Simulation summary

W2CSi (space group Pmm2) | HSE (remark: without LO-TO splitting) | maximum zone-center phonon frequency (no LO-TO splitting): 677 1/cm
ScRhAg2 (space group I4/mmm) | WC | DOS near EF (about ±0.2 eV): 0.376 states/eV per atom | average vF: 4.938 10⁵ m/s
Co3N (space group P6322), +1.5% uniaxial strain along [0001] | MACE-MPA-0 (machine-learned potential) | elastic strain energy: 1.468 meV atom⁻¹ | uniaxial stress (tension positive): 3.325 GPa
Pd3Ag (space group Pm-3m), -1.5% biaxial strain in the (001) plane | MACE-MPA-0 (machine-learned potential) | atomic volume: 16 Å³ per atom
Zr3GaC (space group Pm-3m) | HSE03 | Poisson's ratio from the Hill-averaged bulk and shear moduli: 0.257 | aggregate compressional wave velocity VP: 6.305 km s⁻¹ | polycrystalline shear wave velocity: 3.607 km s⁻¹ | Debye temperature from elastic wave velocities: 454.7 K
SrIn2O4 (space group Cmcm) | r2SCANh | calculated energy band gap: 2.9 eV; vs measured: SrIn2O4 (tunnel structure, Pnma): band gap = 3.6 eV
PdGa (space group Pm-3m) | HSE | atomic volume: 15 Å³ per atom; vs measured: PdGa (P213): volume = 14.68 Å³/atom (295 K, diffraction)
HgBeS2 (space group Cm) | GGA-PBEsol | bulk elastic modulus: 75 GPa
Sr2Au2AsPO8 (space group Amm2) | GGA-PBEsol | mh* (harmonic average over directions): 1.133 mₑ
Ti3GeN2 (space group P63/mmc) | PET-MAD-S 1.6 (machine-learned potential) (remark: without LO-TO splitting) | maximum zone-center phonon frequency (no LO-TO splitting): 556 1/cm
Zr2MoAg (space group P4/mmm) | r²SCAN | formation enthalpy: -0.1 eV per atom
Cs2AgBiBr6 double perovskite | HSE06@PBE | calculated energy band gap: 2.2 eV; vs measured: optical gap = 1.87 eV (an indirect gap, at room temperature, from the optical absorption onset)
In2Al2P3As (space group R3m), under uniaxial strain of -1% in the [0001] direction | GGA-PBEsol | calculated direct band gap: 1.028 eV
LuH2I (space group R-3m) | MACE-MPA-0+D3(BJ) (machine-learned potential) | formation enthalpy: -1.1 eV per atom
LiZnPO4 (space group I-4), under uniaxial strain of -1% in the [100] direction | HSE | calculated energy band gap: 6.2 eV
CdLa3O (space group Pm-3m), under uniaxial strain of +1% in the [110] direction | optB88-vdW (remark: without LO-TO splitting) | maximum zone-center phonon frequency (no LO-TO splitting): 348 1/cm